Formula  Space group  System  Method  Result  observed
cubic caesium hexafluorosilicate (Cs2SiF6)  Fm-3m  -  DFT (r2SCAN)  volume per atom 19 Å³ per atom  volume = 19.52 Å³/atom (diffraction)
Cs2PbSnI6  P4/m  -2% biaxial strain in the (001) plane  DFT (PBEsol)  electron band mass 0.13 m₀  -
monoclinic GaAlO3  Cm  +1.5% biaxial strain in the (001) plane  PET-OMat-S (machine-learned potential)  strain energy 5.291 meV/atom; average in-plane normal stress (+ tensile, − compressive) 5.355 GPa  -
tetragonal Ca2SnPI3  P4/mmm  -  DFT (PBEsol)  calculated energy band gap 0.0 eV  -
cubic BaLaZr2O6  Fm-3m  -  DFT (LDA)  lowest ω_opt(Γ) (< 0 if imaginary) -184.0 cm⁻¹  -
cubic Ca3Mg  Fm-3m  -  PET-OMat-S (machine-learned potential)  volume per atom 36 Å³ per atom  -
tetragonal zirconium oxysulfide  -  +1% biaxial strain in the (001) plane  SevenNet-l3i5 (machine-learned potential)  strain energy 2.326 meV/atom; average in-plane normal stress (+ tensile, − compressive) 2.649 GPa  -
TaNbRu2  P4/mmm  -0.8% biaxial strain in the (001) plane  PET-OMat-S (machine-learned potential)  strain energy 1.977 meV/atom; average in-plane normal stress (+ tensile, − compressive) -2.457 GPa  -
rhombohedral sodium indate (NaInO2)  R-3m  +2.4% biaxial strain in the (0001) plane  GW (G₀W₀@PBE)  calculated minimum direct band gap 3.081 eV  unstrained NaInO2 (rhombohedral delafossite, R-3m): band gap = 3.9 eV (powder, diffuse reflectance spectroscopy)
trigonal Ru6Rh7Co  P3m1  +2% biaxial strain in the (0001) plane  optB88-vdW  total magnetic moment per atom 0.1 μB/atom  -
ScInN2  P4/mmm  -  DFT (PBEsol)  B0 192 GPa  -
trigonal BeZnSeTe  P3m1  +1.5% biaxial strain in the (0001) plane, other dimensions held  PBE+D3(BJ)  strain energy 4.047 meV/atom; average in-plane normal stress (+ tensile, − compressive) 2.128 GPa  -